## orthorhombic MgCdO$_2$ in Pmmn
PBEsol results
remark: without LO-TO splitting
highest-frequency Γ mode without LO–TO splitting: 498 1/cm

## tetragonal Ga$_3$NAs$_2$ in I$\bar{4}$m2
r2SCAN results
remark: without LO-TO splitting
highest-frequency Γ mode without LO–TO splitting: 452 1/cm

## gamma-TeO$_2$, [010]–[001] shear strain: +4.5%
N12 results
remark: without LO-TO splitting
highest-frequency Γ mode without LO–TO splitting: 805 1/cm
measured: TeO2 (P41212): highest zone-centre phonon 786 cm⁻¹ (at 85 K, by Raman scattering, on a single crystal)

## hexagonal BaSi$_2$ in P6/mmm, +1% strain along [11$\bar{2}$0], no Poisson relaxation
MACE-MPA-0 (machine-learned potential) results
remark: without LO-TO splitting
highest-frequency Γ mode without LO–TO splitting: 294 1/cm
measured: BaSi2 (orthorhombic, Pnma): highest zone-centre phonon 486 cm⁻¹ (film, Raman microscopy)